{"compound": "Rb2CO3 (rubidium carbonate)", "space_group": "P2_1/c", "method": "GGA-PBEsol", "lattice constant a [Å]": 5.840, "lattice constant b [Å]": 9.957, "lattice constant c [Å]": 7.485, "cell angle β [degrees]": 97.10}
{"compound": "cubic Laves phase ScIr2", "method": "r2SCANh", "formation energy [eV per atom]": -0.84, "measured": "formation enthalpy -199 kJ/mol (by direct synthesis calorimetry)"}